## tetragonal AlGa2YN4 (P-42m)
PBE results
electron effective mass m*: 0.20 m_e

## cubic Rh3O4 (Fd-3m)
HSEsol results
magnetic moment per atom: 0.00 μ_B/atom

## rhombohedral CrIn6O12 (R-3)
HSEsol results
computed energy band gap: 1.76 eV

## rock-salt SnSe (Fm-3m)
SevenNet-0 (machine-learned potential) results
remark: doubtful: it includes the strain energy of another functional's geometry
E_form: -0.44 eV per atom
experimental value: SnSe (Pnma): formation enthalpy = -91 kJ/mol, or -0.472 eV/atom

## hexagonal gallium nitride (P63/mmc), at 2 GPa
rev-vdW-DF2 results
remark: doubtful
lattice constant c: 6.637 Å

## orthorhombic Zn4SSe2Te (Pmm2)
AM05 results
computed minimum direct band gap: 1.141 eV

## trigonal Al3CuCo (P3m1), +2% biaxial strain in the (11-20) plane
PBE results
density of states within about 0.2 eV of the Fermi energy: 0.280 states/eV per atom

## orthorhombic Co3Mo3Ta2 (Amm2)
PBE results
a-axis lattice constant: 4.379 Å
b-axis length: 5.210 Å
lattice constant c: 10.17 Å
crystal density: 11.83 g/cm3
average nearest-neighbor distance: 2.580 Å
shortest bond length from Ta to its first coordination sphere: 2.574 Å

## Na2CaSnO4 (C2/m), +1.6% biaxial strain in the (010) plane
PET-OMAD-S (machine-learned potential) results
volume: 13.1 Å³/atom

## rhombohedral Nb5CN4 (R-3m)
PET-MAD-S 1.6 (machine-learned potential) results
Hill shear modulus: 89.26 GPa
E_VRH: 241.4 GPa
C11: 386.5 GPa
C12: 195.4 GPa
C13: 235.3 GPa
C33: 343.1 GPa

## orthorhombic GeSn3O8 (Pmmm)
LDA results
remark: doubtful: it includes the strain energy of another functional's geometry
E_form: -1.72 eV per atom

## GaAl3O6 (R-3), -2% biaxial strain in the (0001) plane
HSE06@PBE results
computed energy band gap: 6.82 eV
experimental value: GaAl3O6 (alloy, R-3c): band gap = 7.88 eV (film, XPS energy-loss onset)

## rhombohedral GaScY2N4 (R-3m), -1.5% uniaxial strain along [1-100]
PBEsol results
remark: doubtful
electron effective mass m*: 0.29 m_e

## orthorhombic manganese selenate (Ama2)
rev-vdW-DF2 results
computed energy band gap: 0.00 eV

## monoclinic BeNa2SiO4 (Pc)
MACE-MPA-0 (machine-learned potential) results
Hill shear modulus: 53.68 GPa
E_VRH: 134.1 GPa
Poisson's ratio (Voigt–Reuss–Hill average): 0.249
polycrystalline longitudinal elastic wave velocity vl: 7.648 km s⁻¹
aggregate shear-wave velocity VS: 4.422 km s⁻¹
Debye temperature ΘD from the average sound velocity: 654.7 K

## δ-TiH2 (Fm-3m)
MACE-MPA-0 (machine-learned potential) results
volume: 7.1 Å³/atom
experimental value: volume = 7.42 Å³/atom (diffraction)

## ZrWS4, freestanding sheet
PBE results
E_form: -0.98 eV per atom

## cubic PtIr (Pm-3m)
MACE-MPA-0 (machine-learned potential) results
ΔE (vs. Cmmm phase): 176.1 meV/atom

## InI, sheet
HSE06 results
computed energy band gap: 2.79 eV

## monoclinic NaBaP6 (Cm), +2.25% shear strain between [001] and [010]
r²SCAN results
density of states within about 0.2 eV of the Fermi energy: 0.181 states/eV per atom
elastic strain energy: 0.430 meV/atom
tangential stress: 0.253 GPa

## VTaNbC3 (Cm)
PET-OMat-S (machine-learned potential) results
energy measured from that of the C2/m ordering with an unlike-pair fraction of 67%: -1.745 meV/atom

## rhombohedral SnSi4C5 (R3m)
GFN1-xTB (tight binding) results
hole conductivity effective mass (directional harmonic mean): 1.529 m_e

## Hf3NbSe8 (Pm-3m), at 4.5 GPa
PBE results
density of states within about 0.4 eV of the Fermi energy: 0.601 states/eV per atom

## rock salt chromium nitride
PBE results
remark: not the ground state; doubtful
volume: 9.0 Å³/atom
experimental value: volume = 8.92 Å³/atom (diffraction)